Compound & Space group & Case & Method & Remark & Result & observed \\
\hline
orthorhombic HfSr$_{2}$Te$_{4}$ & Pbam, #55 & - & AM05 & - & theoretical smallest direct gap 0.391 eV & - \\
tetragonal CrO & P4$_{2}$/mmc, #131 & - & PBEsol+SOC & not the ground state & density of states within about 0.2 eV of the Fermi level 0.615 states/eV per atom; largest spin moment on one atom 2.868 μB; largest orbital moment on one atom, in size 0.024 μB & - \\
tetragonal NiBaPF & P4/nmm, #129 & - & LDA & doubtful: it includes the strain energy of another functional's geometry & formation energy -2.03 eV per atom & - \\
orthorhombic Al$_{2}$SrS$_{2}$Se$_{2}$ & Cccm, #66 & in the SrGa$_{2}$S$_{2}$Se$_{2}$ lattice & HSE12 & - & theoretical smallest direct gap 4.640 eV & - \\
CdY2ScN & P4/mmm & - & r2SCAN+D3(BJ)-ATM & - & density of states within about 0.2 eV of the Fermi level 0.589 states/eV per atom & - \\
Ga2PAs & P3m1 & - & MACE-MPA-0+D3(BJ) (machine-learned potential) & without LO-TO splitting & highest zone-center phonon 365 cm⁻¹ & - \\
PbTiF6 & Fm-3m & - & LDA & - & mean electronic relative permittivity 2.513; long-wavelength refractive index (mean over directions) 1.585; birefringence (extraordinary less ordinary index) 0.000 & - \\
hexagonal CuBa$_{2}$LiP$_{2}$ & P-6m2, #187 & - & PET-MAD-S 1.6+D3(BJ) (machine-learned potential) & - & lowest optical phonon at the zone centre (negative if imaginary) 73.41 cm⁻¹; mean lattice thermal conductivity at 300 K 1.879 W/(m K); lattice thermal conductivity across the c axis at 300 K 1.641 W/(m K); lattice thermal conductivity along the c axis at 300 K 2.355 W/(m K); mean lattice thermal conductivity at 300 K with a single isotope of each element 1.908 W/(m K) & - \\
monoclinic Nb$_{2}$NiO$_{6}$ & C2/m, #12 & - & CHGNet 0.3.0 (machine-learned potential) & without LO-TO splitting & highest zone-center phonon 802 cm⁻¹ & Nb2NiO6 (columbite, orthorhombic, Pbcn): highest zone-centre phonon = 882 cm⁻¹ (powder, 300 K, micro-Raman) \\
tetragonal CrPb$_{2}$O$_{4}$ & I4/mmm, #139 & - & r2SCAN & - & formation energy -1.56 eV per atom & - \\
rhombohedral ScGdO$_{2}$ & R-3m, #166 & - & r2SCAN & - & elastic constant C44 52.79 GPa; largest spin moment on one atom 6.928 μB; Poisson's ratio (Hill average) 0.303; longitudinal speed of sound in a polycrystal 5.849 km/s; transverse speed of sound in a polycrystal 3.109 km/s; elastic Debye temperature 399.3 K & - \\
monoclinic Cs$_{2}$GeS$_{3}$ & C2/m, #12 & - & optB88-vdW & - & electron effective mass 1.34 electron masses & - \\
monoclinic HfMgO$_{3}$ & C2/m, #12 & - & SevenNet-0+D3(BJ) (machine-learned potential) & - & lowest optical phonon at the zone centre (negative if imaginary) 50.84 cm⁻¹ & - \\
trigonal Zn$_{5}$Mg$_{3}$S$_{7}$Se & P3m1, #156 & - & PBEsol & - & lowest optical phonon at the zone centre (negative if imaginary) 25.09 cm⁻¹; mean electronic relative permittivity 5.432; mean lattice thermal conductivity at 300 K 10.30 W/(m K); lattice thermal conductivity across the c axis at 300 K 12.51 W/(m K); lattice thermal conductivity along the c axis at 300 K 5.884 W/(m K); mean lattice thermal conductivity at 300 K with a single isotope of each element 10.71 W/(m K) & - \\
cubic PbRu & Pm-3m, #221 & in the RuSn lattice & r2SCAN & - & mean distance to the nearest neighbour 2.779 Å; mean distance from the Pb site to its 8 nearest neighbours 2.779 Å & - \\
tetragonal NbLaS$_{4}$ & I4$_{1}$/a, #88 & - & PBEsol+DMFT & - & largest lasting moment of a d shell in the paramagnet 0.000 μB; largest instantaneous moment of a d shell 1.641 μB & - \\